formula; space group; system; functional; remark; formation energy [eV/atom]; lab value
monoclinic Mo3TaN2; No. 12; -; r2SCAN+rVV10; -; -0.6; -
trigonal Al3PSb2; No. 156; -; SevenNet-0 (machine-learned potential); -; -0.3; -
trigonal Hg2Sb2Te5; No. 164; -; r2SCAN+D4; doubtful: it includes the strain energy of another functional's geometry; -0.1; -
tetragonal ZrHfPb2O6; No. 99; -; DFT-PBE; doubtful: it includes the strain energy of another functional's geometry; -2.6; -
hexagonal MoWTe4; No. 187; -; rVV10; -; -0.1; -
PbZrO2Se; P4/mmm; -; DFT (LDA); -; -2.0; -
tetragonal RuHfSr2O6; No. 123; -; SevenNet-l3i5 (machine-learned potential); -; -2.5; -
InBeP; P4/nmm; -; WC; doubtful: it includes the strain energy of another functional's geometry; -0.1; -
tetragonal Cu2La2PbO6; No. 139; -; DFT-PBEsol; -; -2.0; -
trigonal Zr2SeTe3; No. 164; -; DFT-r2SCAN; doubtful: it includes the strain energy of another functional's geometry; -1.0; -
RuAg4; P-1; -; DFT-PBE; "not the ground state; doubtful: it includes the strain energy of another functional's geometry"; 0.4; -
orthorhombic GeZrO4; No. 65; -; DFT-PBEsol; -; -2.5; -
Hf3TiS8; P-4m2; -; MACE-MPA-0+D3(BJ) (machine-learned potential); -; -1.4; -
hexagonal AgCo; No. 187; -; DFT-PBE; -; 0.4; -
rhombohedral SrCa2P2O8; No. 166; -; DFT-PBEsol; -; -3.0; -
beta-PbO; -; started as Pbcm; r2SCAN+rVV10; doubtful: it includes the strain energy of another functional's geometry; -1.4; formation enthalpy = -217.3 kJ/mol, or -1.126 eV per atom (at 298 K)
hexagonal BN; No. 187; -; rev-vdW-DF2; -; -1.4; BN (hexagonal, P63/mmc): formation enthalpy = -253.9 kJ/mol (298 K)
orthorhombic AlInPSb; No. 25; -; DFT-r2SCAN; doubtful: it includes the strain energy of another functional's geometry; -0.3; -
orthorhombic VYB3C; No. 55; -; DFT-PBE; -; -0.6; -
NbCo2Ni; P4/mmm; -; DFT-r2SCAN; -; -0.1; -
tetragonal Cu4LaLiGe4; No. 99; -; MACE-MPA-0 (machine-learned potential); -; -0.3; -
hexagonal K3ClBr2; No. 187; P-6m2 order with 19% unlike pairs; DFT-PBEsol; -; -1.9; -
tetragonal AlScLa2S6; No. 123; -; SevenNet-l3i5+D3(BJ) (machine-learned potential); -; -1.8; -
SrCaRu2O6; Imm2; -; DFT (LDA); -; -2.2; -
hexagonal WNbO4; No. 187; -; PBE+D3(BJ); -; -2.0; -
L10 GaTi; -; -; optB88-vdW; -; -0.4; -
tetragonal Zn5S3Se2; No. 119; -; AM05; -; -0.7; -
InB5As6; Amm2; -; revPBE; doubtful: it includes the strain energy of another functional's geometry; 0.6; -
W4S3Se5; P3m1; P3m1 order with 25% unlike pairs; PET-OMAD-S+D3(BJ) (machine-learned potential); -; -0.7; -
rhombohedral ScAgPBr; No. 160; -; DFT-PBE; -; -0.9; -
tetragonal Ga2PbTe4; No. 119; -; DFT-PBEsol; -; -0.1; -
orthorhombic Zr2CaSrO6; No. 44; -; DFT (LDA); -; -3.7; -